With PBEsol, we obtain for TiHf (Pmm2) a mean density of states in a window of roughly ±0.2 eV centred on EF of 0.898 states/eV per atom. Calculations on YAl2BO6 (R32) with PBEsol yield a harmonic mean of the directional hole effective masses of 1.634 m_0. With SevenNet-0 (machine-learned potential), we obtain for Pd3Ni3GeSi2 (P-6) (-1% biaxial strain in the (0001) plane) a volume per atom of 13.0 Å³ per atom. With PET-OMat-S (machine-learned potential), we obtain for γ-Nb4N3 (+0.75% biaxial strain in the (110) plane) a volume per atom of 12.3 Å³ per atom. Calculations on HfZrO4 (Pc) (-0.8% uniaxial strain along [001]) with PBEsol yield a lattice parameter a of 5.064 Å, a unit cell dimension b of 5.048 Å, a c-axis lattice parameter of 5.198 Å, a volumetric mass density of 8.341 g/cm3, a mean nearest-neighbour distance of 2.064 Å and a shortest O–X distance (X in the first shell) of 2.033 Å. With HSE06, we obtain for a sheet of ZnWO4 (-1% biaxial strain in its plane) a VBM depth below vacuum of 8.82 eV. Calculations on PtNi3GeSi3 (Pm) with r2SCAN yield a N(EF) of 0.289 states/eV per atom. Calculations on Ti2NbVSi8 (C222) with PET-MAD-S 1.6 (machine-learned potential) yield a frequency of the lowest Γ-point optical mode (negative values denote imaginary frequencies) of 198.9 cm⁻¹. Calculations on Cs2AuSbI6 (P4/mmm) with r2SCAN yield a heat of formation of -0.99 eV/atom. With PBE, we obtain for Fe4CoMnNi2 (P4/mmm) a net spin moment of 1.99 μB per atom. With HSE06, we obtain for B20 RuGe (P213) (+1% biaxial strain in the (111) plane) (remark: doubtful: the step to a band edge, which was taken from another method's bands, may not hold here) a calculated Eg (direct) of 0.680 eV. Measurements on unstrained RuGe (B20 cubic, P213) find a band gap of 0.15 eV (ceramic, electrical resistivity). With MACE-MPA-0 (machine-learned potential), we obtain for ordered Ru2Ge0.5Si0.5 (P-6m2) (remark: without LO-TO splitting) a maximum zone-center phonon frequency (no LO-TO splitting) of 309 cm⁻¹. Calculations on PbSiGe2 (R3m) with LAK yield a mean density of states in a window of roughly ±0.2 eV centred on EF of 0.095 states/eV per atom. Calculations on Mg2TiGeO6 (R3) (-3% biaxial strain in the (0001) plane) with PET-OMAD-S (machine-learned potential) yield an energy difference ΔE with respect to the unstrained lattice of 23.22 meV atom⁻¹ and an average in-plane stress (tensile positive) of -12.93 GPa. Calculations on ordered W0.5Mo0.5GeSi (P4mm) with PBEsol yield a calculated energy gap of 0.00 eV. Calculations on Fe3MnPtNi (P4mm) with LDA (VWN) (remark: doubtful) yield a net spin moment of 0.99 μB per atom. Calculations on Cs2AgSbCl6 double perovskite (Fm-3m) (+1.5% biaxial strain in the (001) plane) with PBE+D3(BJ) yield a calculated energy gap of 1.13 eV. With Stillinger-Weber (force field), we obtain for ordered CdS0.6Se0.4 (Cm) (-3% biaxial strain in the (001) plane) an energy difference ΔE with respect to the unstrained lattice of 18.19 meV atom⁻¹ and an average in-plane stress (tensile positive) of -3.820 GPa. With PBE, we obtain for 2H-GaP a volumetric mass density of 4.008 g/cm3, a mean nearest-neighbour distance of 2.381 Å, a lattice parameter a of 3.881 Å, a c-axis lattice parameter of 6.396 Å and a ⟨dNN⟩ (P site, 4-fold coordination) of 2.384 Å. Experimentally, GaP (F-43m) has a density of 4.129 g/cm³ (300 K). Experimentally, GaP (P63mc) has a = 3.839, c = 6.34 Å (nanostructure, powder X-ray diffraction). Calculations on ordered PbGe0.25Sn0.75 (P2) with PET-OMat-S (machine-learned potential) (remark: without LO-TO splitting) yield a maximum zone-center phonon frequency (no LO-TO splitting) of 179 cm⁻¹. Calculations on Hf3Nb3C2N4 (C2/m) (C2/m order with 50% unlike pairs) with PBEsol yield a volume per atom of 11.1 Å³ per atom. With PET-OMat-S (machine-learned potential), we obtain for RbGeBr3 (Pm-3m) (on the lattice of RbSnBr3) a Voigt–Reuss–Hill shear modulus of 7.66 GPa, a modulus of elasticity (Hill average) of 18.35 GPa, a single-crystal elastic constant C11 of 21.65 GPa, a single-crystal elastic constant C12 of 4.33 GPa, a single-crystal elastic constant C44 of 7.06 GPa and a Poisson's ratio (Hill) of 0.197. With LAK, we obtain for LiMnO2 (Pmmn) (+1.5% biaxial strain in the (010) plane) a calculated energy gap of 1.42 eV. Calculations on PbGeSiS6 (P2) with PBE (remark: doubtful: the gap is so narrow that the bands may be inverted) yield a harmonic mean of the directional hole effective masses of 0.736 m_0. With PBE, we obtain for a two-dimensional structure of ordered WSe1.5S0.5 (+3% uniaxial strain along a shortest lattice vector) a resulting in-plane strain in the transverse direction of -0.628 %. With LDA, we obtain for Co2OSeI2 (P4mm) (remark: doubtful: it includes the strain energy of another functional's geometry) a heat of formation of -0.48 eV/atom. With MACE-MPA-0 (machine-learned potential), we obtain for MnSe (P63/mmc) (+0.5% biaxial strain in the (10-10) plane) an energy difference ΔE with respect to the unstrained lattice of 0.294 meV atom⁻¹ and an average in-plane stress (tensile positive) of 0.466 GPa. With HSE06@PBE, we obtain for ordered Mg0.5Zn0.5O (P-4m2) (at 8 GPa) a calculated energy gap of 3.96 eV. When Mg0.5Zn0.5O (alloy) is measured, the band gap is 4.5 eV (film). With revPBE, we obtain for Ca2CoAg (P4/mmm) (+1% biaxial strain in the (001) plane) a mean density of states in a window of roughly ±0.2 eV centred on EF of 1.138 states/eV per atom, an average Fermi velocity of 2.265 10⁵ m/s, a spin polarisation near the Fermi level of -67.53 %, a largest single-site spin moment (m_max) of 1.298 μ_B, an energy difference ΔE with respect to the unstrained lattice of 1.050 meV atom⁻¹ and an average in-plane stress (tensile positive) of 0.593 GPa. With PET-OMat-S (machine-learned potential), we obtain for Ir2NiCuAl4 (Cmmm) (-1.2% uniaxial strain along [010]) an energy difference ΔE with respect to the unstrained lattice of 0.520 meV atom⁻¹ and an applied uniaxial stress (σ > 0 for tension) of -1.047 GPa. With r²SCAN+rVV10, we obtain for hexagonal GeSb4Te7 (P-3m1) (remark: without LO-TO splitting) a maximum zone-center phonon frequency (no LO-TO splitting) of 175 cm⁻¹. With PBEsol, we obtain for HfSi5C6 (P3m1) a heat of formation of -0.16 eV/atom.